First-principles data

Within RPBE, D022 TiAl3 in I4/mmm is found to have a V/N of 16.3 A^3/atom. Mo5Ge3 in P63/mcm was studied in optB88-vdW, where its magnetization M equals 0.00 Bohr magnetons per atom. Within vdW-DF3-opt2, α-Bi2O3 is found to have a formation energy from the elements of -1.35 eV/atom. Experimentally, Bi2O3 (P21/c) has a formation enthalpy of -577 kJ/mol, or -1.196 eV/atom (298 K). RuB2-type OsB2 was studied in B3LYP, where its cell parameter a equals 2.893 Å, its lattice parameter b equals 4.707 Å and its unit cell dimension c equals 4.106 Å. As measured, it has a = 2.873 Å (powder XRD, on the paper's own axes). Within LAK, orthorhombic Sb2S3 (remark: without LO-TO splitting) is found to have a maximum zone-center phonon frequency (no LO-TO splitting) of 351 1/cm. Within PBE+D3, tetragonal Na3PS4 in P-421c, No. 114 is found to have a V/N of 20.3 A^3/atom. Experimentally, it has a volume of 21.44 Å³/atom (300 K, diffraction). A15 V3Ge was studied in optB86b-vdW, where its V/N equals 13.2 A^3/atom. Experimentally, it has a volume of 13.48 Å³/atom (diffraction). rock-salt AgBr in Fm-3m (on the r2SCAN structure) was studied in HSE06, where its calculated band gap E_g equals 2.03 eV. Measurements on AgBr (Fm-3m) find a band gap of 2.5 eV (powder, UV-vis diffuse reflectance).